{"compound": "3R-copper aluminum oxide", "system": "gap: HSE06", "method": "the Bethe-Salpeter equation (on r2SCAN's bands)", "Bethe-Salpeter binding energy Eb of the first singlet exciton [eV]": 0.515, "E(first bright exciton) − E(S1) [meV]": 0.000, "E(first non-dark singlet) − E(S1) [meV]": 0.000, "total oscillator strength of the lowest bright exciton [per nm³]": 13.42, "oscillator strength of the first bright exciton along its strongest polarization direction [per nm³]": 20.1, "singlet–triplet exchange splitting of the lowest exciton [meV]": 140.5}
{"compound": "cubic ZrRu3C", "space_group": "Pm-3m, No. 221", "method": "r2SCAN meta-GGA", "formation energy [eV atom⁻¹]": -0.4}
{"compound": "orthorhombic V3Re6Be2Al", "space_group": "Immm, No. 71", "method": "r2SCAN meta-GGA", "mass per unit volume [g/cm3]": 13.83, "cohesive energy [eV atom⁻¹]": 6.00, "electronic density of states at the Fermi level N(EF) [per eV per atom]": 0.648}
{"compound": "rhombohedral SrZnSn2O6", "space_group": "R3, No. 146", "method": "a calculation of effective masses (r2SCAN on HSE06's structure, without spin-orbit coupling)", "remark": "or more", "hole effective mass in the heaviest direction [mₑ]": 50}
{"compound": "RuB2", "space_group": "Pmmn", "method": "r2SCAN meta-GGA", "formation energy [eV atom⁻¹]": -0.3}
{"compound": "tetragonal BaB2S4", "space_group": "P4/nbm, No. 125", "method": "HSE06 hybrid DFT", "theoretical bandgap [eV]": 3.4}
{"compound": "trigonal Ba2NiPtO6", "space_group": "P-3m1, No. 164", "method": "r2SCAN+rVV10", "formation energy [eV atom⁻¹]": -1.9}
{"compound": "rhombohedral SrPH", "space_group": "R3m, No. 160", "method": "r2SCAN meta-GGA", "theoretical bandgap [eV]": 1.1}
{"compound": "rhombohedral NaAu4Hg2", "space_group": "R-3m, No. 166", "method": "GGA-PBE", "mass per unit volume [g/cm3]": 12.92, "signed distance to the hull of all other phases (positive above) [meV/atom]": 46, "cohesive energy [eV atom⁻¹]": 2.07, "electronic density of states at the Fermi level N(EF) [per eV per atom]": 0.27}
{"compound": "rhombohedral Li2AgFeF6", "space_group": "R3, No. 146", "method": "r2SCANh", "formation energy [eV atom⁻¹]": -2.6}
{"compound": "tetragonal Au2Ga2Te", "space_group": "I4/mmm, No. 139", "method": "GGA-PBEsol", "formation energy [eV atom⁻¹]": -0.1}
{"compound": "cubic La6PbBiO2", "space_group": "Fm-3m, No. 225", "method": "r2SCAN meta-GGA", "V/N [Å³ per atom]": 26}
{"compound": "monoclinic bismuth metaphosphate (BiP3O9)", "space_group": "P21/c, No. 14", "method": "r2SCAN meta-GGA", "formation energy [eV atom⁻¹]": -2.2}
{"compound": "trigonal Pt2Al3", "space_group": "P-3m1, No. 164", "method": "r2SCAN, harmonic", "r2SCAN wavenumber of the lowest Γ-point optical phonon (negative when imaginary) [cm-1]": 113, "r2SCAN frequency of the highest-lying Γ phonon before the LO-TO correction [cm-1]": 358, "minimum r2SCAN phonon frequency at cell-doubling zone-boundary points (negative if imaginary) [cm-1]": 67, "frequency of the most unstable phonon mode from r2SCAN (negative, or 0 if all modes are stable) [cm-1]": 0, "maximum phonon frequency (r2SCAN) [cm-1]": 402, "average phonon frequency (r2SCAN) [cm-1]": 212}
{"compound": "AlB2-type VB2", "space_group": "P6/mmm", "method": "r2SCAN meta-GGA", "V/N [Å³ per atom]": 8, "experiment": "volume 7.93 Å³/atom (295 K, diffraction)"}
{"compound": "rhombohedral LiCrSe2", "space_group": "R-3m, No. 166", "method": "r2SCAN meta-GGA", "splitting between the top two valence bands at the VBM [eV]": 0.00, "minimum CB to CB+1 separation ΔE_min around the CBM [eV]": 0.43, "smallest energy separation to the next band among states near the valence band maximum [eV]": 0.00}